r2SCAN+rVV10 on rescaled PBEsol geometries run on Nb (Im-3m), (110) surface, unreconstructed (remark: not checked against measurements) finished: work function = 4.70 eV; vs lab value: work function = 4.63 eV ((110) face)
r2SCAN+rVV10//rev-vdW-DF2 run on RhSi (Pnma), (010) surface, axes: 5.6 × 3.1 × 6.4 Å (remark: not checked against measurements) finished: work function = 4.90 eV
RPBE//rev-vdW-DF2 run on ZrSi₂(010) (Cmcm), outer planes as cut: Si/Zr/Si2/Zr at depths of 0.0/0.8/2.9/5.0 Å, axes: 3.7 × 14.8 × 3.7 Å (remark: not checked against measurements) finished: work function = 4.08 eV; vs lab value: ZrSi2 (Cmcm): work function = 3.9 eV
LDA on rescaled PBEsol geometries run on Pt (Fm-3m), (775) surface, unreconstructed, vicinal to (111) (remark: not checked against measurements) finished: work function = 5.90 eV; vs lab value: Pt (Fm-3m): work function = 5.3 eV (in vacuum)
r2SCAN+rVV10 run on bare Mo(110) finished: work function = 4.74 eV
RPBE//rev-vdW-DF2 run on ScSi(010) (Cmcm), outer planes as cut: Sc/Sc/Si/Si at depths of 0.0/2.2/2.8/4.4 Å, axes: 4.0 × 9.9 × 3.7 Å (remark: not checked against measurements) finished: work function = 2.69 eV
DFT (PBEsol) run on Ru (P6₃/mmc), (1 1 2̄ 14) surface plane, off-cut from (0001), not reconstructed (remark: not checked against measurements) finished: work function = 4.80 eV
rev-vdW-DF2 run on Pd₂Si(101̄0) (P6̄2m), outer planes as cut: Pd/Pd2Si/Pd/Si at depths of 0.0/1.5/3.0/3.4 Å (remark: not checked against measurements) finished: work function = 4.61 eV; vs lab value: Pd2Si (P-62m): work function = 5.1 eV
DFT (PBEsol) run on Co (P6₃/mmc), cleavage fracture on a (0001) plane decorated with Zn_Co substitutional defects, Zn coverage 4.78 atoms nm⁻² or 1 per 4 primitive 1×1 cells, no net cell charge, cleavage through a 1.98 Å interlayer gap, Zn on the relaxed free surface after separation finished: work function (of the face with Zn) = 4.95 eV
rev-vdW-DF2 run on Al₃Ti(110) (I4/mmm), outer planes as cut: AlTi/Al2/AlTi/Al2 at depths of 0.0/1.4/2.7/4.1 Å, axes: 3.8 × 3.8 × 8.6 Å (remark: not checked against measurements) finished: work function = 4.31 eV
rev-vdW-DF2 run on PtSi(001) (Pnma), outer planes as cut: Si/Pt/Pt/Si at depths of 0.0/0.7/1.3/2.0 Å, axes: 5.7 × 3.6 × 6.0 Å (remark: not checked against measurements) finished: work function = 4.93 eV; vs lab value: PtSi (Pnma): work function = 4.97 eV
r2SCAN+rVV10//rev-vdW-DF2 run on HfSi(111) (Pnma), outer planes as cut: Si/Hf/Si/Si at depths of 0.0/0.1/0.8/1.2 Å, axes: 6.9 × 3.8 × 5.2 Å (remark: not checked against measurements) finished: work function = 4.22 eV
r2SCAN+rVV10 on rescaled PBEsol geometries run on Ta (Im-3m), (310) surface, unreconstructed, vicinal to (110) (remark: not checked against measurements) finished: work function = 3.94 eV; vs lab value: Ta (bcc (A2), Im-3m): work function = 4.25 eV (thermionic emission)
rev-vdW-DF2 run on Ni₂Si(102) (Pnma), outer planes as cut: Si/Si/Si/Ni at depths of 0.0/0.1/0.2/0.4 Å, axes: 5.0 × 3.7 × 7.0 Å (remark: not checked against measurements) finished: work function = 4.86 eV; vs lab value: Ni2Si (Pnma): work function = 4.9 eV
r2SCAN+rVV10//rev-vdW-DF2 run on TaSi₂(112̄0) (P6₄22), outer planes as cut: Si2/Ta2Si2/TaSi2/Si2 at depths of 0.0/0.1/1.3/2.4 Å (remark: not checked against measurements) finished: work function = 4.27 eV; vs lab value: TaSi2 (P6222): work function = 4.71 eV (298 K)
rev-vdW-DF2 run on CuAl(001) (C2/m), outer planes as cut: Al/Al/Al/Cu at depths of 0.0/0.2/0.4/1.7 Å, axes: 12.1 × 4.1 × 6.9 Å (remark: not checked against measurements) finished: work function = 4.56 eV